First-principles data

DFT-r2SCAN predicts that A15 V3Ge (Pm-3n) has a cell length a of 4.740 Å, a ρ of 7.032 g/cc, a ⟨d_NN⟩ of 2.440 Å, a d_min(Ge–first shell) of 2.650 Å and a maximum distance from Ge to its first-shell neighbors of 2.650 Å. As measured, V3Ge (Pm-3n) has a = 4.785 Å (polycrystal, X-ray powder diffraction). PBE+U predicts that Gd2AlGe3 (Pnma) has a cell length a of 6.863 Å, a b lattice parameter of 4.239 Å and a lattice parameter c of 18.00 Å. As measured, it has a = 6.803, b = 4.228, c = 17.817 Å (polycrystal, X-ray powder diffraction, on the paper's own axes). DFT-PBEsol predicts that VMoCo2Si2 (Pmn21) (-1.5% biaxial strain in the (001) plane) has a cell length a of 3.475 Å, a b lattice parameter of 5.885 Å, a lattice parameter c of 6.905 Å, a ρ of 7.546 g/cc, a ⟨d_NN⟩ of 2.310 Å and a d_min(V–first shell) of 2.488 Å. DFT-PBE predicts that Ni5Zn4Ga (P4/m) has a cell length a of 6.628 Å, a lattice parameter c of 2.777 Å, a ρ of 8.504 g/cc and a ⟨d_NN⟩ of 2.495 Å. DFT-PBE gives a sheet of WMoO6 a cell length a of 3.740 Å, a b lattice parameter of 3.776 Å, a ⟨d_NN⟩ of 1.803 Å, a thickness between the outermost atoms of 6.467 Å, a d_min(W–first shell) of 1.690 Å and a maximum distance from W to its first-shell neighbors of 1.943 Å. DFT-PBE gives V4Ni2B (Fd-3m) a cell length a of 11.02 Å. PBE+D3(BJ) predicts that Nb2WMoS8 (Cm) has a cell length a of 11.87 Å, a b lattice parameter of 3.232 Å, a lattice parameter c of 11.22 Å, a ρ of 5.642 g/cc, a ⟨d_NN⟩ of 2.416 Å and a β (conventional cell) of 99.06 °. PBE+D3(BJ) gives TlSbO2 (P4mm) (biaxial ε_∥ = -1.5%, (001) plane) a cell length a of 3.744 Å, a lattice parameter c of 5.256 Å, a ρ of 8.074 g/cc, a ⟨d_NN⟩ of 2.200 Å, a d_min(Tl–first shell) of 2.526 Å and a maximum distance from Tl to its first-shell neighbors of 2.526 Å. DFT-PBEsol gives SrNb2O6 (P4/mmm) (+1.5% biaxial strain in the (001) plane) a cell length a of 3.983 Å, a lattice parameter c of 7.892 Å, a ρ of 4.899 g/cc, a ⟨d_NN⟩ of 2.053 Å, a d_min(Sr–first shell) of 2.708 Å and a maximum distance from Sr to its first-shell neighbors of 2.817 Å. When unstrained SrNb2O6 (monoclinic, P21/c) is measured, the density is 5.11 g/cm³ (298 K). PBE+D3(BJ) predicts that 1T-HfS2 has a cell length a of 3.598 Å, a lattice parameter c of 5.756 Å, a ρ of 6.243 g/cc, a ⟨d_NN⟩ of 2.536 Å, a d_min(Hf–first shell) of 2.536 Å and a maximum distance from Hf to its first-shell neighbors of 2.536 Å. As measured, HfS2 (P-3m1) has a = 3.622, c = 5.88 Å (C6) and a density of 6.03 g/cm³ (hexagonal, theoretical density). DFT-PBEsol gives PtPdTe2Se2 (P3m1) (uniaxially strained by +2% along [11-20]) a cell length a of 3.911 Å, a lattice parameter c of 19.46 Å, a ρ of 9.091 g/cc, a ⟨d_NN⟩ of 2.595 Å, a d_min(Pt–first shell) of 2.565 Å and a maximum distance from Pt to its first-shell neighbors of 2.661 Å. DFT-PBEsol gives Fe2Pt3PdNi2 (Pmm2) a cell length a of 3.725 Å, a b lattice parameter of 3.779 Å, a lattice parameter c of 7.450 Å, a ρ of 14.58 g/cc, a ⟨d_NN⟩ of 2.589 Å and a d_min(Pd–first shell) of 2.605 Å. DFT-PBE predicts that alpha-Si3N4 (P31c) (external pressure of 6 GPa) has a cell length a of 7.765 Å, a lattice parameter c of 5.631 Å, a ρ of 3.169 g/cc, a ⟨d_NN⟩ of 1.732 Å, a d_min(Si–first shell) of 1.725 Å and a maximum distance from Si to its first-shell neighbors of 1.752 Å. As measured, Si3N4 (α, P31c) at ambient pressure has a = 7.759, c = 5.613 Å and a density of 3.2 g/cm³ (300 K). DFT-r2SCAN gives ordered Nb0.25Ta0.75Si (Pmmm) (external pressure of 5 GPa) a cell length a of 3.533 Å, a b lattice parameter of 3.706 Å, a ρ of 10.18 g/cc, a ⟨d_NN⟩ of 2.568 Å, a d_min(Ta–first shell) of 2.560 Å and a volumetric change of -2.762 %. DFT-PBEsol predicts that AgCuAl2O4 (P-6m2) (external pressure of 9 GPa) has a cell length a of 2.813 Å, a lattice parameter c of 11.64 Å, a ρ of 6.022 g/cc, a ⟨d_NN⟩ of 1.889 Å and an average distance from the Ag site to its 2 nearest neighbors of 2.065 Å. DFT-PBE predicts that Ba2Pd4PAs3 (P4mm) (biaxial ε_∥ = +1%, (110) plane) has a cell length a of 4.371 Å, a lattice parameter c of 11.81 Å, a ρ of 7.037 g/cc, a ⟨d_NN⟩ of 2.707 Å, a d_min(P–first shell) of 2.449 Å and a maximum distance from P to its first-shell neighbors of 2.537 Å. DFT-PBEsol predicts that SrFeO2 (P4/mmm) has a cell length a of 3.838 Å, a lattice parameter c of 3.474 Å, a ρ of 5.694 g/cc, a ⟨d_NN⟩ of 2.086 Å, a d_min(O–first shell) of 1.919 Å and a maximum distance from O to its first-shell neighbors of 1.919 Å. Experimentally, SrFeO2 (P4/mmm) has a = 3.991, c = 3.475 Å (295 K, synchrotron powder X-ray diffraction). PBE+D3(BJ) predicts that Ga2SeS (R3m) has a cell length a of 3.682 Å, a lattice parameter c of 46.78 Å, a ρ of 4.544 g/cc and a ⟨d_NN⟩ of 2.407 Å. DFT-PBE predicts that CoAu2Cu3 (P2/m) (biaxial ε_∥ = -0.5%, (001) plane) has a cell length a of 4.589 Å, a b lattice parameter of 2.712 Å, a lattice parameter c of 6.756 Å, a ρ of 12.86 g/cc, a ⟨d_NN⟩ of 2.606 Å and a d_min(Cu–first shell) of 2.574 Å. DFT-PBEsol gives a 2D slab of GeBiSbTe4 a cell length a of 4.227 Å, a ⟨d_NN⟩ of 2.971 Å, a thickness between the outermost atoms of 11.04 Å, a d_min(Ge–first shell) of 2.808 Å and a maximum distance from Ge to its first-shell neighbors of 2.808 Å. DFT-PBE gives MoCoCu2 (Amm2) (uniaxially strained by +2% along [100]) a cell length a of 4.380 Å, a b lattice parameter of 5.123 Å, a lattice parameter c of 9.090 Å, a ρ of 9.183 g/cc, a ⟨d_NN⟩ of 2.531 Å and a d_min(Co–first shell) of 2.562 Å. PBE+U predicts that KMn4Fe3O12 (Im-3) has a cell length a of 7.476 Å. DFT-PBEsol predicts that hexagonal Pt2Si (biaxial ε_∥ = -3%, (0001) plane) has a cell length a of 6.292 Å, a lattice parameter c of 3.720 Å, a ρ of 16.34 g/cc, a ⟨d_NN⟩ of 2.378 Å, a d_min(Pt–first shell) of 2.326 Å and a maximum distance from Pt to its first-shell neighbors of 2.858 Å. When unstrained Pt2Si (β, Fe2P type, P-62m) is measured, a = 6.54, c = 3.606 Å and the density is 16.271 g/cm³ (X-ray density). DFT (LDA) predicts that ordered KCl0.75Br0.25 (Pmmm) (biaxial ε_∥ = -2.4%, (010) plane) has a cell length a of 3.606 Å, a b lattice parameter of 5.327 Å, a lattice parameter c of 10.18 Å, a ρ of 2.909 g/cc, a ⟨d_NN⟩ of 3.095 Å and a d_min(K–first shell) of 3.051 Å. DFT-PBE gives HfZr4C2N3 (Cm) a cell length a of 10.87 Å, a b lattice parameter of 3.276 Å, a lattice parameter c of 8.028 Å, a ρ of 8.141 g/cc, a ⟨d_NN⟩ of 2.296 Å and a β (conventional cell) of 119.6 °. DFT-PBEsol predicts that inverse perovskite Ca3PbO has a cell length a of 4.806 Å, a ρ of 5.137 g/cc and a ⟨d_NN⟩ of 2.602 Å. As measured, Ca3PbO (Pm-3m) has a = 4.85 Å (single crystal, 295 K, single-crystal X-ray diffraction). DFT-PBEsol predicts that Mg2SnGeO4 (Cm) has a cell length a of 4.356 Å, a b lattice parameter of 4.284 Å, a lattice parameter c of 10.95 Å, a ρ of 4.941 g/cc, a ⟨d_NN⟩ of 2.046 Å and a β (conventional cell) of 91.27 °. DFT-PBEsol gives Al2Ga2PSb3 (Amm2) (external pressure of 1.5 GPa) a cell length a of 4.188 Å, a b lattice parameter of 8.380 Å, a lattice parameter c of 11.84 Å, a ρ of 4.713 g/cc, a ⟨d_NN⟩ of 2.503 Å and a d_min(P–first shell) of 2.409 Å. DFT-PBE gives PrTiO2S (P4/mmm) (remark: not the ground state) a cell length a of 3.979 Å, a lattice parameter c of 4.797 Å, a ρ of 5.528 g/cc and a ⟨d_NN⟩ of 2.236 Å. DFT-PBEsol gives Ge2Si (C2/m) (biaxial ε_∥ = -0.5%, (010) plane) a cell length a of 17.15 Å, a b lattice parameter of 3.971 Å, a lattice parameter c of 7.883 Å, a ρ of 4.408 g/cc, a ⟨d_NN⟩ of 2.395 Å and a d_min(Si–first shell) of 2.348 Å. DFT-PBE gives MgSiN2 (P3m1) a cell length a of 3.108 Å, a lattice parameter c of 5.310 Å, a ρ of 3.005 g/cc and a ⟨d_NN⟩ of 1.794 Å. Measurements on MgSiN2 (Pna21) find a density of 3140 kg/m³, or 3.14 g/cm³ (ceramic, 300 K). DFT-PBEsol predicts that Hf5SnN6 (C2/m) (-1.2% biaxial strain in the (010) plane) has a cell length a of 5.562 Å, a b lattice parameter of 9.758 Å, a lattice parameter c of 5.566 Å, a ρ of 12.76 g/cc, a ⟨d_NN⟩ of 2.227 Å and a d_min(Hf–first shell) of 2.184 Å.